crystal & space group & case & functional & remark & result & experiment \\
\hline
molybdenum aluminum nitride Mo$_2$AlN & No. 194 & - & r²SCAN+rVV10 & - & N(E) within ~0.2 eV of E$_F$ 0.651 states/eV per atom & - \\
V-Pt compound VPt$_7$ & No. 225 & external pressure of 8 GPa & r2SCAN meta-GGA & - & N(E) within ~0.2 eV of E$_F$ 1.256 states/eV per atom; spin polarization around the Fermi energy 28.80 %; largest single-site spin moment (m$_{max}$) 1.923 μ_B & - \\
PdHg2 & C2/m & - & SG4 & - & N(E) within ~0.2 eV of E$_F$ 0.342 states/eV per atom & - \\
SrNbPO$_2$ & No. 123 & - & HSE06 hybrid DFT & - & N(E) within ~0.2 eV of E$_F$ 0.025 states/eV per atom & - \\
HfTi$_3$C$_3$Si & No. 160 & under uniaxial strain of +0.5% in the [0001] direction & r2SCAN meta-GGA & - & N(E) within ~0.2 eV of E$_F$ 0.278 states/eV per atom; E$_{strain}$ 0.318 meV per atom; σ$_{uniaxial}$ (tensile > 0) 1.581 GPa & - \\
V-Fe-Al compound VFe$_2$Al & No. 225 & -1% biaxial strain parallel to (001) & DFT-LDA & - & N(E) within ~0.2 eV of E$_F$ 0.119 states/eV per atom; E$_{strain}$ 3.643 meV per atom; mean in-plane stress σ$_∥$ (positive = tensile) -5.429 GPa & - \\
Cr-Au compound Cr$_3$Au$_5$ & No. 65 & external pressure of 6 GPa & r2SCAN meta-GGA & not the ground state & N(E) within ~0.2 eV of E$_F$ 0.479 states/eV per atom; spin polarization around the Fermi energy 33.31 %; largest single-site spin moment (m$_{max}$) 3.946 μ_B & - \\
Mg4Pd3Cu & R-3m & - & optPBE-vdW & - & N(E) within ~0.2 eV of E$_F$ 0.365 states/eV per atom & - \\
uranium silicide USi$_3$ & No. 221 & +0.5% biaxial strain parallel to (001) & OFR2 & - & N(E) within ~0.2 eV of E$_F$ 0.748 states/eV per atom; average Fermi velocity 4.296 10⁵ m/s; E$_{strain}$ 0.401 meV per atom; mean in-plane stress σ$_∥$ (positive = tensile) 1.353 GPa & - \\
L12 PtCo$_3$ & - & -1.6% biaxial strain parallel to (110) & TM & - & N(E) within ~0.2 eV of E$_F$ 1.066 states/eV per atom; average Fermi velocity 3.153 10⁵ m/s; spin polarization around the Fermi energy -67.49 %; largest single-site spin moment (m$_{max}$) 1.786 μ_B & - \\
ordered Mg$_{1.5}$Zn$_{0.5}$Au & No. 65 & -3% uniaxial deformation along [010], cell otherwise fixed & TM & doubtful: the k-mesh, or the interpolation on it, may be too coarse & N(E) within ~0.2 eV of E$_F$ 0.258 states/eV per atom & - \\
Mn-Ni-Bi compound Mn$_6$NiBi$_2$ & No. 189 & -2% biaxial strain parallel to (10$\bar{1}$0) & optB88-vdW & - & N(E) within ~0.2 eV of E$_F$ 0.518 states/eV per atom; largest single-site spin moment (m$_{max}$) 3.848 μ_B & - \\
Pt-Cu compound Pt$_3$Cu$_2$ & No. 166 & - & DFT (PBEsol) & - & N(E) within ~0.2 eV of E$_F$ 0.826 states/eV per atom; polycrystalline shear modulus in the Voigt-Reuss-Hill approximation 85.25 GPa; VRH Young's modulus 228.9 GPa; elastic stiffness coefficient c$_{11}$ 412.5 GPa; elastic stiffness coefficient c$_{12}$ 177.1 GPa; elastic stiffness coefficient c$_{13}$ 162.5 GPa & - \\
Zr-Sn-Bi compound Zr$_6$SnBi$_2$ & No. 189 & - & AM05 & - & N(E) within ~0.2 eV of E$_F$ 0.445 states/eV per atom & - \\
molybdenum chromium boride MoCr$_3$B$_4$ & No. 6 & - & MGGAC & - & N(E) within ~0.2 eV of E$_F$ 0.664 states/eV per atom & - \\
Mg-Pt-Ga compound Mg$_3$Pt$_2$Ga$_4$ & No. 12 & - & BEEF-vdW & - & N(E) within ~0.2 eV of E$_F$ 0.286 states/eV per atom & - \\
molybdenum boride Mo$_3$B$_4$ & No. 71 & lattice fixed to that of Cr$_3$B$_4$ & HSE06 hybrid DFT & - & N(E) within ~0.2 eV of E$_F$ 0.257 states/eV per atom & - \\
GeSe3 & P21/m & -0.8% biaxial strain in the (001) plane & rev-vdW-DF2 & - & N(E) within ~0.2 eV of E$_F$ 0.104 states/eV per atom; E$_{strain}$ 0.660 meV per atom; mean in-plane stress σ$_∥$ (positive = tensile) -0.488 GPa & - \\
Sr3Ga2As4 & C2/m & +1% uniaxial strain along [010], other dimensions held & AM05 & - & N(E) within ~0.2 eV of E$_F$ 0.082 states/eV per atom & - \\
Co-Cu-Al compound Co$_2$CuAl$_4$ & No. 139 & - & DFT-LDA & - & N(E) within ~0.2 eV of E$_F$ 0.772 states/eV per atom & - \\
hafnium zirconium vanadium nitride Hf$_2$ZrVN$_4$ & No. 47 & external pressure of 6 GPa & DFT (PBEsol) & doubtful: the run may have ended in a false, metastable or unconverged electronic or spin state & N(E) within ~0.2 eV of E$_F$ 0.476 states/eV per atom; largest single-site spin moment (m$_{max}$) 0.000 μ_B & - \\
L10 CoPt & No. 123 & -2.25% biaxial strain parallel to (001) & DFT (PBEsol) & - & N(E) within ~0.2 eV of E$_F$ 0.993 states/eV per atom; average Fermi velocity 4.140 10⁵ m/s; spin polarization around the Fermi energy -59.91 %; largest single-site spin moment (m$_{max}$) 1.825 μ_B; mean in-plane stress σ$_∥$ (positive = tensile) -11.08 GPa & CoPt (P4/mmm): ordered moment 1.7 μB (for Co, on a powder) \\
Re5Ga & Cmmm & - & DFT (PBEsol) & - & N(E) within ~0.2 eV of E$_F$ 0.955 states/eV per atom; polycrystalline shear modulus in the Voigt-Reuss-Hill approximation 78.52 GPa; VRH Young's modulus 217.9 GPa; Poisson's ratio (Hill) 0.387; v$_L$ (polycrystal) 4.731 km/s; polycrystalline shear wave velocity 2.029 km/s & - \\
Ba-Cd-Pt compound BaCdPt & No. 129 & -1.2% biaxial strain parallel to (001) & DFT (PBEsol) & - & N(E) within ~0.2 eV of E$_F$ 0.351 states/eV per atom; E$_{strain}$ 1.403 meV per atom; mean in-plane stress σ$_∥$ (positive = tensile) -0.667 GPa & - \\
lanthanum oxide La$_4$O$_3$ & No. 139 & (001) in-plane biaxial strain of +1%, no out-of-plane cell relaxation & optB88-vdW & - & N(E) within ~0.2 eV of E$_F$ 0.748 states/eV per atom & - \\
Ni3Ag2In & C2 & - & r2SCAN meta-GGA & - & N(E) within ~0.2 eV of E$_F$ 0.792 states/eV per atom & - \\
Ta-Zn compound Ta$_2$Zn & No. 69 & - & OFR2 & - & N(E) within ~0.2 eV of E$_F$ 0.758 states/eV per atom; average Fermi velocity 4.428 10⁵ m/s & - \\
Fe6TlSn & P4/mmm & spins alternating (100) planes & r2SCAN meta-GGA & - & N(E) within ~0.2 eV of E$_F$ 0.667 states/eV per atom; largest single-site spin moment (m$_{max}$) 2.996 μ_B & - \\
YCu$_2$GeP & No. 107 & - & HSEsol & - & N(E) within ~0.2 eV of E$_F$ 0.387 states/eV per atom & - \\
Mg-Ga compound MgGa & No. 12 & under uniaxial strain of +0.8% in the [001] direction & BEEF-vdW & - & N(E) within ~0.2 eV of E$_F$ 0.396 states/eV per atom; average Fermi velocity 10.49 10⁵ m/s & - \\
Heusler Ni$_2$CuSn & - & - & r²SCAN+rVV10 & - & N(E) within ~0.2 eV of E$_F$ 0.513 states/eV per atom; average Fermi velocity 6.525 10⁵ m/s & - \\
TaMo$_2$CN$_2$ & No. 156 & - & WC & - & N(E) within ~0.2 eV of E$_F$ 0.348 states/eV per atom & - \\